Simulation summary

LDA run on NaLiSe2 (sodium lithium selenide) (No. 187) finished: volume = 21 Å³ per atom
revPBE run on Bi2Sb2S3Se3 (R3m), at 4 GPa finished: calculated band gap = 0.1 eV
r2SCAN run on Cd3BiNAs2 (No. 187), at 1.5 GPa finished: change in volume = -2.405 %
PET-OMat-S+D3(BJ) (machine-learned potential) run on zinc-blende indium monophosphide, +1% biaxial strain in the (001) plane finished: volume = 26 Å³ per atom; vs experimental value: unstrained InP (F-43m): volume = 25.03 Å³/atom (diffraction)